Computed values

1. YFePdSi$_{2}$ [No. 119], neutral Fe vacancy (V$_\text{Fe}$), 25-atom cell, μ$_{i}$ = μ$_{i}$(pure element): DFT-HSE06 (remark: doubtful: it includes the strain energy of another functional's geometry) ΔE$_{f}$ 0.2 eV
2. BiIO$_{4}$ [No. 29], P incorporated on the O sublattice (P$_\text{O}$) (site 2 of 4), 1 out of 16: r²SCAN+rVV10 substitution energy 4.7 eV
3. MnP-type ZrTe [Pnma], (110) surface, 5.0 Å film: v2-sregTM WF 4.0 eV
4. TiVSn [I4/mmm], (001) surface, 21.4 Å film: SCAN+rVV10 (remark: doubtful: it includes the strain energy of another functional's geometry) surface energy σ 1.2 J m-2
5. Co$_{5}$Pd$_{3}$ [No. 156]: BEEF-vdW DOS near E$_{F}$ (about ±0.2 eV) 0.906 states/eV per atom, spin polarisation near the Fermi level -65.51 %, highest spin moment of any atom 1.820 Bohr magnetons
6. Sr$_{3}$CaAg$_{8}$Al$_{8}$ [No. 107]: DFT-HSE06 formation energy per atom -0.2 eV per atom
7. InBi [No. 186], (11-20)-oriented surface, 9.5 Å slab: DFT-r2SCAN ionization potential (IP) 4.5 eV
8. alpha-Li$_{2}$O: AM05 theoretical VBM–CBM gap 4.9 eV [measured: band gap = 8.0 eV]
9. PtS$_{2}$ [No. 227], (001)-oriented surface, 12.5 Å slab: DFT-HSE06 electron affinity 5.2 eV
10. Pd$_{20}$Ag$_{3}$Au [No. 139]: DFT-HSE06 theoretical VBM–CBM gap 0.0 eV
11. ScAgP$_{2}$Se$_{6}$ [No. 163], 2D form, 2-layer stack: MACE-MPA-0+D3(BJ) (machine-learned potential) cleaving energy 0.4 J m-2
12. PdNiGe [No. 129], Cd incorporated on the Ni sublattice (Cd$_\text{Ni}$), 1 out of 8: DFT-HSE06 substitution energy 2.8 eV